First-principles data

## Hf2Rh2Au (#127), (100) slab, 3.7 Å film
r2SCAN results
theoretical electronic band gap: 0.00 eV

## Ti2ZnGe3 (#38), (110) slab, 7.7 Å film
r2SCAN+D3(BJ) results
theoretical electronic band gap: 0.00 eV

## Sr2Pd4P3 (I-4m2), (100) surface, 8.4 Å film
HISS results
theoretical electronic band gap: 0.00 eV

## ZrIrCu (Cmcm), (100) surface, 8.4 Å film
HSE06 results
theoretical electronic band gap: 0.00 eV

## Na6CrFeSi2C2O14 (#6)
PBEsol results
remark: not the ground state
theoretical electronic band gap: 0.18 eV

## NiHfAs2 (P4/nmm)
HSE06 results
theoretical electronic band gap: 0.00 eV

## Au8In (#12), (100) slab, 4.3 Å film
HSE06 results
theoretical electronic band gap: 0.00 eV

## Pb4CdS5 (#71), (010) slab, 11.7 Å film
HSE12s results
theoretical electronic band gap: 1.69 eV

## Mg3Au2InGe3 (Cm)
LDA results
theoretical electronic band gap: 0.00 eV

## ZnVO3 (Pnma), (100) surface, 10.2 Å film
HSE06 results
theoretical electronic band gap: 0.89 eV

## Ba2MgB2S6 (C2/m), (100) surface, 5.0 Å film
rSCAN results
theoretical electronic band gap: 2.53 eV

## Ta8Au (#12)
PBEsol results
theoretical electronic band gap: 0.00 eV

## Ta2NbWC4 (#99), (110) slab, 8.8 Å film
HSE06 results
theoretical electronic band gap: 0.00 eV

## SnSi5N8 (F-43m)
GW (G₀W₀@r2SCAN) results
theoretical electronic band gap: 4.93 eV

## RbAgHgTe2 (#12)
HSE06 results
theoretical electronic band gap: 0.89 eV

## CaAg2TeSe4 (#74), (110) slab, 11.3 Å film
r2SCAN results
remark: doubtful: the gap is so narrow that the bands may be crossed or inverted
theoretical electronic band gap: 0.05 eV

## CsLiZrF6 (P312)
r2SCAN results
theoretical electronic band gap: 7.58 eV

## Ti2CoGa3 (P63/mmc), (10-10) surface, 4.3 Å film
r2SCAN results
theoretical electronic band gap: 0.00 eV

## GaAl2BN4 (#82), (100) slab, 10.6 Å film
HSE06 results
remark: doubtful: a missing or small moment may come from starting with too little spin, or none
theoretical electronic band gap: 0.45 eV

## Mg2Cd3Te5 (Imm2), (100) surface, 9.2 Å film
WC results
theoretical electronic band gap: 1.97 eV
lab value: Cd0.6Mg0.4Te (alloy, F-43m): band gap 2.35 eV (film, 5 K)

## TaSe2H (#160), two-dimensional structure, 2 layers
r2SCAN+D3(BJ) results
theoretical electronic band gap: 2.15 eV

## SrCuO2, thin (100)-oriented layer, about 9 Å thick
PBEsol results
theoretical electronic band gap: 0.00 eV

## ScCuIn (#189), (10-10) slab, 19.0 Å film
LDA results
theoretical electronic band gap: 0.00 eV

## BaLaS2F (#129), (100) slab, 6.3 Å film
r2SCAN+SOC results
theoretical electronic band gap: 0.76 eV

## In3Ga2As4Sb (#8), (010) slab, 4.2 Å film
HISS results
theoretical electronic band gap: 2.28 eV

## Mg3La3Pt2Pd (#189), (10-10) slab, 13.2 Å film
HSEsol results
theoretical electronic band gap: 0.00 eV

## V3C2 (#63), (010) slab, 4.6 Å film
r2SCAN results
theoretical electronic band gap: 0.00 eV

## Sr3IrN3 (#176), (0001) slab, 13.1 Å film
r2SCAN results
theoretical electronic band gap: 0.00 eV

## Te (P3121), (0001) surface, 7.9 Å film
r2SCAN results
theoretical electronic band gap: 0.00 eV
lab value: bulk Te (P3121): band gap 0.33 eV

## CaIrGaSn (#36), (010) slab, 10.5 Å film
HSEsol+SOC results
theoretical electronic band gap: 0.00 eV

## Sc2RuIr (#225), (110) slab, 9.0 Å film
r2SCAN+SOC results
theoretical electronic band gap: 0.00 eV

## TiVO4 (C2/m), (001) surface, 6.2 Å film
HSE06 results
theoretical electronic band gap: 2.33 eV